r2SCAN predicts that BaIn2Bi2 [#194] has an E_form of -0.55 eV/atom. PBE predicts that ZrCo5 [#191] has a maximum local magnetic moment of 1.54 μ_B, a magnetisation μ_0M of 0.97 T, an absolute value of the spin polarization at E_F of 73 % and a magnetic energy difference ΔE = E_other − E_FM (lowest-energy other order) of 58 meV per magnetic atom. r2SCAN+U+rVV10 gives TlTiCl3 [#15] a density of 4.68 g cm⁻³ and an energy relative to the most stable decomposition products of -12 meV atom⁻¹. r2SCAN gives TlLu(SO4)2 [#164] an E_form of -2.03 eV/atom. r2SCAN gives Li2Ni7 [#162] a magnetic moment of 0.45 μ_B/atom. In the lab, FeO (Fm-3m) shows an ordered moment of 4.03 μB (for Fe, for the composition Fe₀.₉₉O, at 8 K, by neutron diffraction, on a powder). r2SCAN+U gives iron(II) oxide [#3] a maximum local magnetic moment of 3.40 μ_B, a magnetisation μ_0M of 0.00 T and a magnetic energy difference ΔE = E_other − E_FM (lowest-energy other order) of -45.2 meV per magnetic atom. r2SCAN gives EuCo2As2 [#139] (remark: the magnetic order is undecided) an absolute value of the spin polarization at E_F of 27 % and a magnetic energy difference ΔE = E_other − E_FM (lowest-energy other order) of 3 meV per magnetic atom. r2SCAN+D4 predicts that LiLa2BiI6 [#8] has a volume of 38.5 Å3/atom.